Within r2SCAN meta-GGA, SrCu2(BO3)2 [I-42m] is found to have a cell volume per atom of 12.3 Å3/atom. In experiments on it, the volume is 12.21 Å³/atom (100 K, diffraction).